Calculated properties

- W3B2 [C2/m]: DFT (r2SCAN) density 16.22 g/cm³, cohesive energy 7.47 eV/atom, states at Fermi level 0.377 per eV per atom
- CsZnBrCl2 [Pnma]: r2SCAN+rVV10 density 3.70 g/cm³, energy above competing phases 34 meV/atom, cohesive energy 3.01 eV/atom
- Nd2Cd5S8 [P2/m]: Meep, on r2SCAN with the gap of HSE06 wire-grid extinction ratio at 193 nm 36.4 dB, wire-grid transmittance at 193 nm 24 %
- V3MoN4 [P-6m2]: DFT (r2SCAN) resistivity at 300 K of a square wire 8 nm wide in r2SCAN 14.2 μΩ cm
- CsTl3Sn4S6 (110) [P21]: r2SCAN+rVV10 surface energy 0.28 J/m²
- WS2 [P63/mmc], temperature: 300, mass of: W, mass: 96.0: Boltzmann equation in r2SCAN+rVV10, with W's mass set to 96 (remark: relaxed again to a volume 8% larger than its try's) mean lattice thermal conductivity at 300 K by the Boltzmann equation in r2SCAN, with one element's mass changed 93.74 W/(m K), lattice thermal conductivity in its best direction at 300 K by the Boltzmann equation in r2SCAN, with one element's mass changed 138.31 W/(m K), lattice thermal conductivity in its worst direction at 300 K by the Boltzmann equation in r2SCAN, with one element's mass changed 4.62 W/(m K), ratio of the best direction's lattice thermal conductivity to the worst's at 300 K by the Boltzmann equation in r2SCAN, with one element's mass changed 29.97, mean lattice thermal conductivity with one isotope of each element at 300 K by the Boltzmann equation in r2SCAN, with one element's mass changed 98.49 W/(m K), mean width of the phonons, as a share of their frequency, at 300 K by the Boltzmann equation in r2SCAN, with one element's mass changed 0.17 %
- RbKBaYSe3I [P21/m]: hybrid DFT (HSE06) calculated least direct gap 2.87 eV
- ZnGa2GeN4 [Pmn21], temperature: 300: Boltzmann equation in the hybrid HSE06 mean lattice thermal conductivity at 300 K by the Boltzmann equation in HSE06 92.12 W/(m K), lattice thermal conductivity in its worst direction at 300 K by the Boltzmann equation in HSE06 89.11 W/(m K), ratio of the best direction's lattice thermal conductivity to the worst's at 300 K by the Boltzmann equation in HSE06 1.08, mean width of the phonons, as a share of their frequency, at 300 K by the Boltzmann equation in HSE06 0.45 %, share of the lattice thermal conductivity that is tunnelling between modes at 300 K by the Boltzmann equation in HSE06 0.25 %
- Y5NbMo2O16 [P2/c], temperature: 300: hybrid DFT (HSE06) lattice thermal conductivity in its best direction at 300 K by the Boltzmann equation in HSE06 2.45 W/(m K), mean lattice thermal conductivity with one isotope of each element at 300 K by the Boltzmann equation in HSE06 1.95 W/(m K), share of the heat-carrying phonons' scattering that is by four-phonon collisions at 300 K by the Boltzmann equation in HSE06 7.0 %, free path beyond which half of the heat is carried at 300 K by the Boltzmann equation in HSE06 7.0 nm, lattice thermal conductivity along a at 300 K by the Boltzmann equation in HSE06 2.03 W/(m K), lattice thermal conductivity along b at 300 K by the Boltzmann equation in HSE06 1.62 W/(m K)
- B20 CoSi (201), ISPIN = 1: DFT (r2SCAN) work function 4.88 eV; vs experimental value: CoSi (P213): work function = 4.87 eV (polycrystal)
- Rb3P6N11 [P4bm]: DFT-PBEsol density 4.08 g/cm³, energy above competing phases 304 meV/atom
- Ta2V4O9 [P-3c1], double counting: following, bands: r2scan, kelvin: 600, wavelength: 633: r2SCAN+DMFT at 600 K with no U on the anions gap of the paramagnet in DMFT's optics 1.9 eV, reflectance at 633 nm by DMFT 19 %, absorption coefficient at 633 nm by DMFT 2.7 per μm, photon energy at which an insulator's absorption reaches 5 per μm by DMFT 2.2 eV, solar absorptance of an insulator's 200 nm film by DMFT 32 %
- Zr3B4N [R-3m], spin-orbit: if heavy: DFT (r2SCAN) phonon-limited resistivity at 300 K along the best direction in r2SCAN, with any correction for spin-orbit coupling 13.23 μΩ cm, ratio of the highest to the lowest resistivity by direction in r2SCAN, with any correction for spin-orbit coupling 1.05, phonon-limited resistivity at 77 K by Ziman's formula in r2SCAN, with any correction for spin-orbit coupling 0.84 μΩ cm, rise of the phonon-limited resistivity with temperature at 300 K in r2SCAN, with any correction for spin-orbit coupling 0.479 % per K, Drude lifetime of the electrons at 300 K 14.9 fs, plasma energy in r2SCAN 4.90 eV
- BeFeF4 [Cmcm]: r2SCAN+rVV10 (remark: the magnetic order is undecided) largest atomic moment 3.40 μB, magnetisation 0.69 T
- BaAl2Si2 [Pnma]: r2SCAN+rVV10 bulk modulus 64 GPa
- La2BiHfO4 [P4/mmm]: r2SCAN, from the optical spectrum plasma energy of the free electrons 3.89 eV
- Cs2NaSb [R3m]: r2SCAN+rVV10 volume 43.5 Å³ per atom
- BeBCN3 [P63/m]: hybrid DFT (HSE06) formation energy -0.83 eV per atom
- Li3ScMo2Ir6 [Immm]: r2SCAN+rVV10 formation energy -0.36 eV per atom
- Y2WO6 [P212121], gap: HSE06, wavelength: 193, period: 100, width: 30, height: 150: r2SCAN with the gap of HSE06, with independent particles film's refractive index n at 193 nm 2.41, film's extinction coefficient k at 193 nm 1.18
- Zr2BN [Cmcm]: phonons alone in r2SCAN, at 300 K mean free path of electrons at 300 K in r2SCAN, with any correction for spin-orbit coupling 7.0 nm, phonon-limited resistivity at 300 K 31.73 μΩ cm
- Ni5AlTe2 [I4/mmm]: r2SCAN+rVV10 shear modulus 34 GPa, Young's modulus 82 GPa
- LuTh2Si6C2N9 [P4bm]: DFT (r2SCAN) shear modulus 77 GPa, Young's modulus 196 GPa
- SrNiH3 [P63/mmc]: DFT (r2SCAN) volume 10.1 Å³ per atom
- GaVO4 [P2/c]: r2SCAN, Reuss's bound at 300 K Reuss bulk modulus at 300 K by r2SCAN 11.8 GPa
- GeSe [Cmc21]: r2SCAN+D4 bulk modulus 26 GPa; vs experimental value: GeSe (Pnma): bulk modulus = 37.9 GPa
- Zr8Re (010) [C2/m]: DFT (r2SCAN) surface energy 1.75 J/m²
- PtGeS [P213]: r2SCAN+rVV10 bulk modulus 153 GPa
- Tl7Bi5 [Cm]: r2SCAN+rVV10, at 300 K with vibrations volume at 300 K with vibrations by r2SCAN 31.78 Å³ per atom
- LiMgPt [Cmcm]: DFT-PBEsol formation energy -0.61 eV per atom
- Ni4Bi3 [Cmcm], (201) surface, no spin: r2SCAN+rVV10 work function 4.17 eV
- Li2AuSn (111) [F-43m]: DFT (r2SCAN) surface energy 0.61 J/m²